Simulation summary

Within r2SCAN+U, lanthanum nickel cobalt oxide (La2NiCoO6) (space group P21/c, #14) is found to have a calculated minimum vertical gap between the valence and conduction bands of 1.10 eV.

Within r2SCAN+rVV10, barium lanthanum manganese selenide (Ba2LaMnSe5) (space group Cmc21, #36) is found to have a calculated minimum vertical gap between the valence and conduction bands of 0.31 eV.

Within hybrid DFT (HSE06), C8H14Cl4CuN4S2 (space group P-1, #2) is found to have a calculated minimum vertical gap between the valence and conduction bands of 2.01 eV.

Ca10As6O27C (space group P1, #1) was studied in hybrid DFT (HSE06), where its calculated minimum vertical gap between the valence and conduction bands equals 5.67 eV and its calculated band gap with SOC equals 5.67 eV.

Within DFT (r2SCAN), rubidium lead tantalum oxide (RbPbTaO4) (space group P21/m, #11) is found to have a calculated minimum vertical gap between the valence and conduction bands of 4.03 eV and a calculated band gap with SOC of 3.89 eV.

Within DFT (r2SCAN), strontium tin vanadium oxide (SrSnV2O8) (space group P-3m1, #164) is found to have a calculated minimum vertical gap between the valence and conduction bands of 3.80 eV and a calculated band gap with SOC of 3.66 eV.

Within r2SCAN+U+rVV10, CrSbI6 (space group C2) is found to have a calculated minimum vertical gap between the valence and conduction bands of 1.00 eV and a calculated band gap with SOC of 0.77 eV.

Within hybrid DFT (HSE06), C11H16N4O (space group P-1, #2) is found to have a calculated minimum vertical gap between the valence and conduction bands of 4.80 eV and a calculated band gap with SOC of 4.71 eV.

CsUTe2Cl (space group P21/m) was studied in r2SCAN+rVV10, where its calculated minimum vertical gap between the valence and conduction bands equals 0.62 eV.

Experiment gives VOCl (Pmmn) a band gap of 2.0 eV (bulk). Within GW (G₀W₀@r2SCAN), VOCl (space group Pmmn) is found to have a calculated minimum vertical gap between the valence and conduction bands of 2.25 eV, a calculated band gap with SOC of 2.18 eV, a Z factor at the valence band edge of 0.69 and a spectral weight of the quasiparticle peak at the CBM of 0.68.

CsRbK2OCl2 (space group I4mm) was studied in hybrid DFT (HSE06), where its calculated minimum vertical gap between the valence and conduction bands equals 2.32 eV and its calculated band gap with SOC equals 2.31 eV.

VI2·2H2O (space group P-1, #2) was studied in hybrid DFT (HSE06), where its calculated minimum vertical gap between the valence and conduction bands equals 3.84 eV and its calculated band gap with SOC equals 3.68 eV.

Within DFT (r2SCAN), Ba3NdIrO6 (space group R-3c) (remark: 4f levels left out) is found to have a calculated minimum vertical gap between the valence and conduction bands of 2.12 eV, a calculated band gap with SOC of 1.88 eV and a calculated spin-orbit-corrected direct band-gap energy of 1.95 eV.

As measured, Ag3CuS2 (I41/amd) has a band gap of 1.05 eV (jalpaite, 298 K, direct) and an optical gap of 1.05 eV (at room temperature, by diffuse reflectance, on a powder). Within hybrid DFT (HSE06), silver copper sulfide (Ag3CuS2) (space group I41/amd, #141) is found to have a calculated minimum vertical gap between the valence and conduction bands of 0.96 eV and a calculated band gap with SOC of 0.95 eV.

As measured, PbS (Fm-3m) has a band gap of 0.41 eV (powder, diffuse reflectance). As measured, PbS (rocksalt, Fm-3m) has a smallest direct gap of 0.41 eV (300 K, direct). lead sulfide (PbS) (space group P63mc, #186) was studied in hybrid DFT (HSE06), where its calculated minimum vertical gap between the valence and conduction bands equals 1.07 eV, its calculated band gap with SOC equals 0.42 eV and its calculated spin-orbit-corrected direct band-gap energy equals 0.58 eV.

Within hybrid DFT (HSE06), Cs2PoBr2Cl4 (space group I4/mmm, #139) is found to have a calculated minimum vertical gap between the valence and conduction bands of 3.90 eV, a calculated band gap with SOC of 2.53 eV and a calculated spin-orbit-corrected direct band-gap energy of 2.96 eV.